When triclinic CaSn2F6 (calcium tin fluoride) in P-1, No. 2 is calculated with DD-r2SCANH with spin-orbit coupling, the calculated VBM–CBM gap is 5.7 eV.

We ran DFT-r2SCAN on orthorhombic ThMoC2 (thorium molybdenum carbide) in Pnma, No. 62 (ISPIN = 1) and found that its calculated VBM–CBM gap is 0.0 eV.

We ran DD-r2SCANH with spin-orbit coupling on triclinic SrCaYBiO6 in P-1, No. 2 and found that its calculated VBM–CBM gap is 4.8 eV.

We ran an optimally tuned hybrid with spin-orbit coupling on orthorhombic AgMg2AlSe4 (silver magnesium aluminum selenide) in Pmn2_1, No. 31 and found that its calculated VBM–CBM gap is 3.8 eV.

We ran r2SCANh on tetragonal TlCu23Ta8Se32 (thallium copper tantalum selenide) in P-42m, No. 111 and found that its calculated VBM–CBM gap is 1.2 eV.

We ran HSE06+D3 on rhombohedral MgAl2Te2S2 in R-3m, No. 166 and found that its calculated VBM–CBM gap is 3.0 eV.

When rhombohedral ordered CdSe0.2S0.8 in R3m, No. 160 is calculated with HSE06+D3, the calculated VBM–CBM gap is 1.8 eV.

When monoclinic Sr2ZnAsN in P2_1/m, No. 11 is calculated with DFT-r2SCAN, the calculated VBM–CBM gap is 1.1 eV.

When monoclinic Na3AgSn2O6 (sodium silver tin oxide) in C2/m, No. 12 is calculated with DFT-HSE06, the calculated VBM–CBM gap is 2.5 eV.

When tetragonal SrCu2GeS4 in I-42m, No. 121 is calculated with DD-r2SCANH with spin-orbit coupling, the calculated VBM–CBM gap is 2.1 eV. In experiments on SrCu2GeS4 (trigonal), the band gap is 2.8 eV.

When InSiS3 in P-31m is calculated with DFT-HSE06, the calculated VBM–CBM gap is 2.1 eV.

When hexagonal silicon phosphide in P6_3/mmc, No. 194 is calculated with DFT-HSE06, the calculated VBM–CBM gap is 0.9 eV. In experiments on SiP (Cmc21), the band gap is 1.71 eV.

We ran DFT-HSE06 on pyrochlore lutetium pyrogermanate and found that its calculated VBM–CBM gap is 5.3 eV.

When orthorhombic intermetallic Ba2Pd5Sn3 in Ibam, No. 72 is calculated with DFT-r2SCAN, the calculated VBM–CBM gap is 0.0 eV.

We ran DFT-r2SCAN on rhombohedral Hf2PSe2 in R-3m, No. 166 and found that its calculated VBM–CBM gap is 0.0 eV.

When monoclinic potassium bismuth tungstate in C2/c, No. 15 is calculated with DD-r2SCANH with spin-orbit coupling, the calculated VBM–CBM gap is 4.2 eV.

We ran DFT-HSE06 on rhombohedral germanium selenide in R3m, No. 160 and found that its calculated VBM–CBM gap is 0.6 eV. Experiment gives GeSe (Pnma) a band gap of 1.08 eV (powder, optical reflectance).

We ran DFT-HSE06 on tetragonal Sr2Sc2Ge2O in I4/mmm, No. 139 and found that its calculated VBM–CBM gap is 0.0 eV.

We ran DFT-HSE06 on Li2MgZnN2 in R3m and found that its calculated VBM–CBM gap is 2.6 eV.

We ran evGW0 on keatite (silica) in P4_32_12, No. 96 and found that its calculated VBM–CBM gap is 9.9 eV. Experiment gives SiO2 (phase not stated) a band gap of 8.6 eV (bulk).

We ran DFT-HSE06 on orthorhombic Sr4CoNbO8 (strontium cobalt niobium oxide) in Cmmm, No. 65 and found that its calculated VBM–CBM gap is 3.7 eV.

We ran DFT-HSE06 on monoclinic Ga2Ge2O7 in C2/c, No. 15 and found that its calculated VBM–CBM gap is 4.8 eV.

We ran DFT-r2SCAN on Ba4PtTi3O12 in P3m1 and found that its calculated VBM–CBM gap is 1.4 eV.

When monoclinic intermetallic Ca2CuGa3 in Cm, No. 8 is calculated with DFT-r2SCAN, the calculated VBM–CBM gap is 0.0 eV.

We ran DFT-HSE06 on tetragonal CsGaO2 (cesium gallium oxide) in I-42d, No. 122 and found that its calculated VBM–CBM gap is 4.9 eV.

We ran r2SCAN+rVV10 on rhombohedral AlNbO3 (aluminum niobium oxide) in R-3, No. 148 and found that its calculated VBM–CBM gap is 0.3 eV.

We ran DFT-HSE06 on monoclinic Rb18La5TiSb12O36 in Cm, No. 8 and found that its calculated VBM–CBM gap is 1.7 eV.

When monoclinic zinc tungstate in P2/c, No. 13 is calculated with DFT-HSE06, the calculated VBM–CBM gap is 4.4 eV.

When cubic CuGa5O8 (copper gallium oxide) in F-43m, No. 216 is calculated with r2SCANh, the calculated VBM–CBM gap is 0.0 eV.

We ran DFT-r2SCAN on orthorhombic intermetallic IrCuGa2 in Cmme, No. 67 and found that its calculated VBM–CBM gap is 0.0 eV.

We ran HSE06 with spin-orbit coupling on mercury indium sulfide thiospinel and found that its calculated VBM–CBM gap is 1.5 eV. In the lab, HgIn2S4 (Fd-3m) shows a band gap of 2.0 eV (spinel).

We ran DFT-r2SCAN on rhombohedral Ag8RhV7F48 (silver rhodium vanadium fluoride) in R-3, No. 148 and found that its calculated VBM–CBM gap is 0.2 eV.